Bi2GeO5 (Pnma): theory against experiment

Volume: calculated: DFT-r2SCAN 15.01 Å³/atom; r²SCAN+rVV10 13.92 Å³/atom | lab: 13.78 Å³/atom (diffraction)